Calculations on Pb6IrO12 (R-3) with DFT (PBEsol) yield a mean surface energy of the equilibrium morphology of 0.452 J/m2, a fraction of the Wulff shape covered by the predominant {hkl} family of 37 %, an equilibrium crystal shape (ECS) flatness of 1.06, a crystal elongation from the Wulff construction of 1, a Wulff shape sphericity Ψ of 0.93 and a nanoparticle formation energy (size 5 nm) of -0.905 eV/atom.
Calculations on CoGa35N36 (P3m1) with r2SCAN meta-GGA yield a magnetization M of 0.00 Bohr magnetons per atom.
With DFT (PBEsol), we obtain for Y16Si31P (Fmm2) an E_f of -0.63 eV/atom.
With r2SCAN+rVV10, we obtain for Ca3GaO (Pm-3m) a magnetization M of 0.00 Bohr magnetons per atom.
Calculations on Al2VO4 (Imma) with r2SCAN+U yield a cell volume per atom of 9.6 Å³/atom.
Calculations on CaPtSi2 (Cmcm) with r2SCAN meta-GGA yield an E_f of -0.86 eV/atom.
Calculations on LiSr2Rh (R3m) with r2SCAN+rVV10 yield an E_f of -0.11 eV/atom.
With r2SCAN meta-GGA, we obtain for Y3Pd2Au3 (P-62m) an E_f of -0.92 eV/atom.
With DFT (PBEsol), we obtain for Ti4Cr2Ge5 (Ibam) a magnetization M of 0.00 Bohr magnetons per atom.
With HSE06 hybrid DFT, we obtain for HgZn7P8Se8S16 (C2) a theoretical band-gap energy of 2.52 eV.
Calculations on Y in dilute solid solution in titanium aluminum carbide 312 MAX phase with r2SCAN meta-GGA yield an enthalpy of dissolution per Y atom of 0.71 eV, an Y dissolution enthalpy under solute-saturated conditions of 1.21 eV and a relaxation volume of the Y solute of 11.0 Å3.
Calculations on Li2MnGeO4 (Pmn21) with r2SCAN+U yield a density of 3.83 g/cm^3 and a formation energy with respect to competing phases of -29 meV atom⁻¹.
With r2SCAN meta-GGA, we obtain for the (-121) surface of Ba8AlRh7F40 (P-1) a γ_surf of 0.54 J/m2.
Calculations on MoN2 (molybdenum dinitride) (P-6m2) with QSGW with the vertex yield a vertex-corrected QSGW band gap of 1.23 eV and a vertex-corrected QSGW direct band gap of 1.58 eV.
Calculations on Zr5As2Te4 (R-3m) with r2SCAN+D4 yield a crystal elongation from the Wulff construction of 1, an equilibrium crystal shape (ECS) flatness of 5.84, a fraction of the Wulff shape covered by the predominant {hkl} family of 75 %, a mean surface energy of the equilibrium morphology of 0.32 J/m2, a nanoparticle formation energy (size 5 nm) of -1.060 eV/atom and a Wulff shape sphericity Ψ of 0.57.
Calculations on B2 ScAl (Pm-3m) with r2SCAN meta-GGA yield a lowest antisite pair formation energy of 1.53 eV.
Calculations on K2TeO4 (potassium tellurate) (Cmce) with r2SCAN meta-GGA yield a cell volume per atom of 14.8 Å³/atom. In experiments on K2TeO4 (Pnma), the volume is 18.52 Å³/atom (diffraction).
Calculations on a neutral O vacancy in NiSn(BO3)2 (R-3) (O-rich) with r2SCAN meta-GGA yield a defect formation energy of 5.55 eV.
Calculations on HfMoO4 (C2/m) with r2SCAN meta-GGA yield a cell volume per atom of 11.4 Å³/atom.
With r2SCAN meta-GGA, we obtain for HgZn3Se4 (P-43m) a cell volume per atom of 24.3 Å³/atom.
Calculations on Tl2Zn3F8 (R-3m) with r2SCAN+rVV10 yield a cell volume per atom of 16.1 Å³/atom.
With r2SCAN+rVV10, we obtain for YFe2SiC (Cmcm) a shear modulus of elasticity of 84 GPa and a Young's modulus of 211 GPa.
With r2SCAN+rVV10, we obtain for YTaGe (P4/nmm) a density of 9.07 g/cm^3, a formation energy with respect to competing phases of 5 meV atom⁻¹, a cohesion energy of 6.29 eV/atom and a DOS at EF of 0.30 per eV per atom.
Calculations on Ba4GeO (C2/c) with r2SCAN meta-GGA yield an E_f of -1.19 eV/atom.